First-principles data

Q: What does r2SCAN+U+rVV10 give for orthorhombic O4 Ti2 V1 (Fdd2, orthorhombic)?
A: The density is 4.75 g/cc and the formation energy ΔE_cp relative to the most competing phases is 43 meV atom⁻¹.

Task: estimate the r2SCAN result for orthorhombic Ir2 La3 Ni1 (Cmcm, orthorhombic).
Answer: bulk modulus B_0 77 GPa

Q: What does r2SCAN+rVV10 give for trigonal Cd2 Mn1 Te3 (P3m1, trigonal)?
A: The cell volume per atom is 33 Å³ per atom.

Task: estimate the r2SCAN result for the (103) surface plane of monoclinic Ce1 Pd2 Sn2 (P2₁/m, monoclinic).
Answer: specific surface energy 1.0 J m-2

Q: What does r2SCAN give for barite-type SrSO₄?
A: The calculated bandgap energy is 7.0 eV.

Task: estimate the r2SCAN result for the (321) surface of Hf2Ge (I4/mcm).
Answer: specific surface energy 2.3 J m-2

Task: estimate the r2SCAN+D4 result for trigonal Sb1 Te2 (P3̄m1, trigonal).
Answer: exfoliation energy per unit area 20.6 meV/Å² and E_exf (no vdW term) 6.49 meV/Å²

Task: estimate the r2SCAN result for hexagonal Ta1 Ti35 (P6̄m2, hexagonal).
Answer: cell volume per atom 17 Å³ per atom

Task: estimate the r2SCAN result for orthorhombic Sb2 Se1 Y3 (Immm, orthorhombic).
Answer: formation energy per atom -1.6 eV atom⁻¹

Q: What does band alignment (HSE06, as a correction to r2SCAN+rVV10) give for the (0001) surface plane of hexagonal Br2 H1 Sc1 (P6₃/mmc, hexagonal)?
A: The height of the HSE06 conduction band edge above the water reduction level at pH 7 is 0.93 eV, the depth of the valence band edge below the water oxidation level at pH 7 with the HSE06 hybrid functional is 1.36 eV and the minimum HSE06 band-edge margin of the lowest-energy surface for straddling the water redox potentials at neutral pH is 0.93 eV.

Task: estimate the r2SCAN result for a Brᵢ center in hexagonal B1 Mg3 N3 (P6₃/mmc, hexagonal) (remark: with the framework broken).
Answer: binding energy of an extra bromine atom to the host lattice -2.98 eV

Q: What does the study of doping limits (r2SCAN, against HSE06's band edges) give for zincblende Ge₀.₅Si₀.₅ (F4̄3m, cubic)?
A: The n-type doping limit below the conduction band minimum is -0.68 eV, the p-type dopability limit above the valence band edge is -1.50 eV and the lower of the n-type and p-type doping limits is -1.50 eV.

Task: estimate the the study of doping limits (r2SCAN, against HSE06's band edges) result for Sm2(CN2)3 (C2/m).
Answer: n-type doping limit below the conduction band minimum -0.40 eV, p-type dopability limit above the valence band edge 1.25 eV and higher of the two doping limits, each measured into the gap from its band edge 1.25 eV

Q: What does r2SCAN give for the (010) surface plane of Sillén-type BaBiO₂Br?
A: The VBM depth below vacuum is 6.3 eV.

Q: What does r2SCAN give for orthorhombic Ge1 Hg2 O4 (Pnma, orthorhombic)?
A: The cell volume per atom is 17 Å³ per atom.
Experimentally, Ge1 Hg2 O4 (Fddd) has a volume of 14.35 Å³/atom (diffraction).

Task: estimate the RPBE result for trigonal Al1 Co2 Si2 (P3̄m1, trigonal) (remark: +0.63 eV on another face).
Answer: DFT-RPBE ΔΔE_ads(N − O) 0.951 eV

Task: estimate the HSE06+D3 result for monoclinic Li2 Se3 Sn1 (Cc, monoclinic).
Answer: magnetic moment per atom 0.0 Bohr magnetons per atom

Task: estimate the r2SCAN result for YRe2 (P63/mmc) (no spin).
Answer: shear modulus 53.2 GPa and E 147 GPa

Task: estimate the r2SCAN result for monoclinic Hf1 Mg1 Na2 O4 (P2/m, monoclinic).
Answer: shear modulus 76 GPa and E 185 GPa

Task: estimate the a hydrogen-like model (on r2SCAN+rVV10's band mass) result for a Cuᵢ center in tetragonal Cd1 Hg2 Mg1 S4 (I4̄2m, tetragonal) (remark: a hydrogen-like estimate).
Answer: defect donor level below the conduction band edge 0.01 eV and min(E_T − E_V, E_C − E_T) for the deepest defect level 0.01 eV

Task: estimate the r2SCAN result for orthorhombic Cr1 Mg1 O4 (Cmcm, orthorhombic).
Answer: calculated E_g (direct) 2.76 eV

Q: What does r2SCAN+rVV10 give for orthorhombic Al1 Cd1 Sb1 Te1 (Pmn2₁, orthorhombic) (remark: no self-trapped carrier was found)?
A: The hole self-trapping energy is 0.00 eV.

Task: estimate the r2SCAN result for ZnAlBS4 (I-4).
Answer: magnetic moment per atom 0.0 Bohr magnetons per atom

Task: estimate the HSE06 result for anglesite (PbSO₄) (Pnma, orthorhombic).
Answer: smallest vertical energy difference, up to 5 eV, between the electron band and the next band near the conduction band edge in HSE06 0.00 eV